DFT results

When Mg$_{2}$HfO$_{4}$ in Fd$\bar{3}$m, #227 (at a pressure of 16 GPa) is calculated with GGA-PBEsol, the calculated E$_{g}$^dir is 5.080 eV.
We ran HSE on Al$_{4}$GaPAs$_{4}$ in R3m, #160 and found that its calculated E$_{g}$^dir is 2.362 eV.
When FrK$_{3}$F$_{4}$ in Cmmm, #65 is calculated with HISS+SOC, the calculated E$_{g}$^dir is 7.835 eV, the isotropic shear modulus μ (Hill approximation) is 14.71 GPa, the VRH Young's modulus is 37.74 GPa, the Poisson's ratio (Hill) is 0.283, the longitudinal acoustic velocity (polycrystalline average) is 3.495 km/s and the transverse acoustic velocity v$_{T}$ in polycrystalline form is 1.924 km/s.
We ran HSE on 4H-SiC in P63mc (+1% biaxial strain in the (10-10) plane) and found that its calculated E$_{g}$^dir is 4.341 eV. In experiments on unstrained SiC (3C, F-43m), the smallest direct gap is 6.0 eV (298 K).
When Ga$_{7}$P$_{2}$As$_{2}$Sb$_{3}$ in I$\bar{4}$m2, #119 (fixed In$_{7}$P$_{2}$As$_{2}$Sb$_{3}$ cell) is calculated with LC-ωPBE+SOC, the calculated E$_{g}$^dir is 3.063 eV.
When CaCl$_{2}$ (calcium chloride) in R$\bar{3}$m, #166 is calculated with r2SCAN+D3(BJ), the calculated E$_{g}$^dir is 6.248 eV. Experimentally, CaCl2 (Pnnm) has a band gap of 10.5 eV (single crystal, XPS and quantum yield).
When Na2CsNbO4 in I-42m (-3% biaxial strain in the (001) plane, other dimensions held) is calculated with HSE, the calculated E$_{g}$^dir is 5.561 eV, the strain energy per atom is 12.29 meV atom⁻¹ and the average in-plane normal stress (+ tensile, − compressive) is -3.918 GPa.
We ran HSE12+SOC on Bi$_{4}$O$_{7}$ in P$\bar{1}$, #2 (biaxial ε$_{∥}$ = -1%, (001) plane) and found that its calculated E$_{g}$^dir is 2.587 eV. When unstrained Bi4O7 (P-1) is measured, the band gap is 1.89 eV (optical gap quoted from earlier work).
When Cd$_{3}$ZnS$_{4}$ in P3m1, #156 is calculated with evGW0@r2SCAN, the calculated E$_{g}$^dir is 2.436 eV.
We ran SCAN+rVV10 on Sc2YAlN4 in P3m1 (on the lattice of Sc2InAlN4) and found that its calculated E$_{g}$^dir is 3.291 eV.
When Cd$_{2}$STe in P$\bar{4}$m2, #115 is calculated with r²SCAN, the calculated E$_{g}$^dir is 0.924 eV.
When C$_{6}$Br$_{4}$O$_{6}$Ru$_{2}$ in C2/m, #12 (at a pressure of 1 GPa) is calculated with DSH, the calculated E$_{g}$^dir is 5.128 eV.
We ran PBEsol+U on LuTiNO2 in I212121 and found that its calculated E$_{g}$^dir is 2.059 eV.
When Zr$_{2}$PtS$_{3}$Se$_{3}$ in P3m1, #156 is calculated with GGA-PBEsol, the calculated E$_{g}$^dir is 0.879 eV.
We ran HSE on KB3S5 in P1 and found that its calculated E$_{g}$^dir is 3.611 eV.
We ran HSE06+D3(BJ) on ZnN$_{6}$ in P2$_{1}$/c, #14 and found that its calculated E$_{g}$^dir is 5.334 eV.
When HfGeO$_{4}$ (hafnium germanate) in I$\bar{4}$m2, #119 (fixed HfSnO$_{4}$ cell) is calculated with DD-PBE0, the calculated E$_{g}$^dir is 4.520 eV.
When BeHg3Te4 in I-42m is calculated with HSE, the calculated E$_{g}$^dir is 0.814 eV.
When KLiRbIrH$_{6}$ in F$\bar{4}$3m, #216 is calculated with B1WC, the calculated E$_{g}$^dir is 4.842 eV.
We ran DD-RSH-CAM on ordered K0.5Rb1.5PdH2 in Amm2 (-1.6% [010] uniaxial strain) and found that its calculated E$_{g}$^dir is 2.639 eV.
We ran LC-ωPBE on Li$_{2}$MgZnBi$_{2}$ in P$\bar{4}$m2, #115 (fixed Li$_{2}$MgZnSb$_{2}$ cell) and found that its calculated E$_{g}$^dir is 4.668 eV.
We ran r²SCAN on Cd$_{5}$SSe$_{3}$Te in R3m, #160 and found that its calculated E$_{g}$^dir is 0.403 eV.
We ran evGW@r2SCAN on Na$_{3}$BiS$_{4}$ in I$\bar{4}$2m, #121 (fixed Ag$_{3}$BiS$_{4}$ cell) and found that its calculated E$_{g}$^dir is 3.870 eV.
When wurtzite gallium antimonide is calculated with N12-SX, the calculated E$_{g}$^dir is 0.788 eV. Experiment gives GaSb (P63mc) a band gap of 0.84 eV (nanostructure, monochromated valence EELS onset).
We ran WC on Zr$_{2}$Pt$_{2}$GaSb in I$\bar{4}$2d, #122 (+2.4% strain applied along the [110] axis) and found that its calculated E$_{g}$^dir is 0.939 eV.
When YHBrI in P63mc (at 2 GPa) is calculated with evGW@r2SCAN, the calculated E$_{g}$^dir is 5.399 eV.
When BaHfN$_{2}$ in I$\bar{4}$2d, #122 is calculated with GLLB-SC, the calculated E$_{g}$^dir is 4.175 eV. In experiments on BaHfN2 (P4/nmm), the smallest direct gap is 2.18 eV (298 K, diffuse reflectance).
We ran LDA on full-Heusler TiFe$_{2}$Ge in Fm$\bar{3}$m, #225 (remark: doubtful: the gap is so narrow that the bands may be crossed or inverted) and found that its calculated E$_{g}$^dir is 0.085 eV.
We ran mBEEF on KAgH$_{2}$F$_{4}$ in I422, #97 and found that its calculated E$_{g}$^dir is 3.751 eV.
We ran HSE12s+SOC on Be$_{3}$Cd$_{5}$S$_{8}$ in R3m, #160 and found that its calculated E$_{g}$^dir is 2.677 eV.
When wurtzite magnesium telluride is calculated with HSE, the calculated E$_{g}$^dir is 3.302 eV. Measurements on MgTe (P63mc) find a band gap of 3.49 eV (β, wurtzite, direct).
When ScInAl$_{2}$N$_{4}$ in P$\bar{4}$m2, #115 (at a pressure of 10 GPa) is calculated with HSE, the calculated E$_{g}$^dir is 3.490 eV.